First-principles data

When Ba2CoO4 (P21/c) is measured, the ordered moment is 2.69 μB (for Co, at 5 K, by neutron diffraction, on a single crystal). HSE gives Ba2CoO4 (space group Pnma) a largest atomic moment of 3.03 μB, a magnetisation of 0.00 T and a lead of parallel spins over the best other order of -8 meV per magnetic atom.

r²SCAN predicts that quadruple perovskite CaMn3V4O12 has a largest atomic moment of 3.54 μB, a magnetisation of 1.10 T, a size of the spin polarisation at Fermi level of 100 % and a lead of parallel spins over the best other order of 15 meV per magnetic atom.

r²SCAN gives iron pyroborate (space group P-1) a largest atomic moment of 3.38 μB, a magnetisation of 0.00 T and a lead of parallel spins over the best other order of -7 meV per magnetic atom.

r²SCAN predicts that Ti4TaMo (space group C2/m) (remark: the magnetic order is undecided) has a largest atomic moment of 0.22 μB, a magnetisation of 0.00 T, a size of the spin polarisation at Fermi level of 0.00 % and a lead of parallel spins over the best other order of 0.0 meV per magnetic atom.

r2SCAN+U gives Na3Mn5Ge6O20 (space group P-1) a largest atomic moment of 4.21 μB, a magnetisation of 0.00 T and a lead of parallel spins over the best other order of -8 meV per magnetic atom.

r2SCAN+rVV10 gives Zr2CoSi2 (space group C2/m) a largest atomic moment of 0.91 μB, a magnetisation of 0.00 T, a size of the spin polarisation at Fermi level of 0.00 % and a lead of parallel spins over the best other order of -11 meV per magnetic atom.

r²SCAN gives MoMnB2 (space group Amm2) a largest atomic moment of 2.66 μB, a magnetisation of 0.00 T, a size of the spin polarisation at Fermi level of 0.00 % and a lead of parallel spins over the best other order of -45 meV per magnetic atom.

Measurements on Cu0.3Ni0.7 (alloy) find a saturation magnetisation of 0.17 T (150 K, 23.4 nm thick film, at 4.5 kOe, polarized neutron reflectometry). r²SCAN gives Ni7Cu3 (space group R-3m) (remark: the magnetic order is undecided) a largest atomic moment of 0.82 μB, a magnetisation of 0.00 T, a size of the spin polarisation at Fermi level of 0.00 % and a lead of parallel spins over the best other order of -1 meV per magnetic atom.

r2SCANh gives YMoO3 (space group Pnma) a largest atomic moment of 1.56 μB, a magnetisation of 0.00 T and a lead of parallel spins over the best other order of -125 meV per magnetic atom.

r²SCAN predicts that Ni2Os (space group Immm) has a largest atomic moment of 0.34 μB, a magnetisation of 0.33 T, a size of the spin polarisation at Fermi level of 37 % and a lead of parallel spins over the best other order of 7 meV per magnetic atom.

r²SCAN gives FeCoPt2 (space group P4/mmm) a largest atomic moment of 3.37 μB, a magnetisation of 1.27 T, a size of the spin polarisation at Fermi level of 34 % and a lead of parallel spins over the best other order of 22 meV per magnetic atom.

HSE gives BaV4O8 (space group C2/m) (remark: the magnetic order is undecided) a largest atomic moment of 1.49 μB and a magnetisation of 0.37 T.

r²SCAN predicts that Ba12CoRu3O28 (space group P1) has a largest atomic moment of 1.34 μB, a magnetisation of 0.08 T, a size of the spin polarisation at Fermi level of 96 % and a lead of parallel spins over the best other order of 13 meV per magnetic atom.

r2SCAN+U gives Na2Mn3O7 (space group P-1) (remark: the magnetic order is undecided) a largest atomic moment of 2.60 μB, a magnetisation of 0.76 T and a lead of parallel spins over the best other order of 0.0 meV per magnetic atom.

r2SCAN+U predicts that Cu15Mg8MnO32 (space group C2/m) (remark: the magnetic order is undecided) has a largest atomic moment of 3.27 μB, a magnetisation of 0.07 T and a lead of parallel spins over the best other order of 0.0 meV per magnetic atom.

r²SCAN gives Nb36CrSi23 (space group Pmm2) a largest atomic moment of 2.37 μB, a magnetisation of 0.03 T, a size of the spin polarisation at Fermi level of 4 % and a lead of parallel spins over the best other order of 7 meV per magnetic atom.